{"compound": "trigonal CdMgS4Zn2", "space_group": "P3m1, trigonal", "system": "(0001) biaxial strain, ε = +0.75%", "method": "mBJ", "hole mass (harmonic mean over directions) [m_e]": 0.795}
{"compound": "cubic HfPtSi", "space_group": "F-43m, cubic", "system": "uniaxial strain ∥ [001]: +1%", "expt.": "unstrained HfPtSi (Pnma): volume 15.91 Å³/atom (diffraction)", "method": "rev-vdW-DF2", "volume [Å³/atom]": 18.7}
{"compound": "NbSn2", "space_group": "Fddd", "system": "on the lattice of VSn2", "method": "PBE", "mean distance to the nearest neighbour [Å]": 2.804, "mean distance from the Nb site to its 10 nearest neighbours [Å]": 2.836}
{"compound": "ZrMo2N3", "space_group": "Immm", "method": "PBEsol", "density of states within about 0.2 eV of the Fermi level [states/eV per atom]": 0.633}
{"compound": "trigonal Cd4SeTe3", "space_group": "P3m1, trigonal", "method": "SevenNet-l3i5 (machine-learned potential)", "remark": "without LO-TO splitting", "top optical phonon [cm-1]": 168}
{"compound": "monoclinic IrNi4Pt3Si8", "space_group": "Pm, monoclinic", "method": "PBE", "density of states within about 0.4 eV of the Fermi level [states/eV per atom]": 0.273}
{"compound": "orthorhombic AlNbO4", "space_group": "Pmma, orthorhombic", "method": "MACE-MPA-0 (machine-learned potential)", "shear modulus (Hill average) [GPa]": 25.73, "Young's modulus (Hill average) [GPa]": 65.22, "Poisson's ratio (Hill average)": 0.267, "longitudinal speed of sound in a polycrystal [km/s]": 4.650, "transverse speed of sound in a polycrystal [km/s]": 2.620, "elastic Debye temperature [K]": 363.8}
{"compound": "trigonal MgO2Zn", "space_group": "P3m1, trigonal", "expt.": "MgO2Zn (alloy, P63mc): band gap 4.5 eV (film)", "method": "PBE", "calculated band gap [eV]": 1.63}
{"compound": "zinc-blende CdSe", "space_group": "F-43m, cubic", "expt.": "band gap 1.7 eV (zincblende, 300 K)", "method": "MS2", "calculated smallest direct gap [eV]": 0.937}
{"compound": "orthorhombic Ga2O5Si", "space_group": "Pnma, orthorhombic", "method": "PBE", "lattice constant a [Å]": 8.023, "lattice constant b [Å]": 5.990, "lattice constant c [Å]": 7.805, "density [g/cm³]": 4.383, "mean distance to the nearest neighbour [Å]": 1.721}
{"compound": "TeSe", "space_group": "P4/mmm", "system": "-2.25% uniaxial strain along [110]", "method": "PBEsol+SOC", "density of states within about 0.2 eV of the Fermi level [states/eV per atom]": 0.539, "mean Fermi velocity [10⁵ m/s]": 13.40, "uniaxial stress, positive in tension [GPa]": -2.344}
{"compound": "Ni2Ge", "space_group": "P63/mmc", "system": "at 6 GPa", "method": "PBE", "volume [Å³/atom]": 11.6}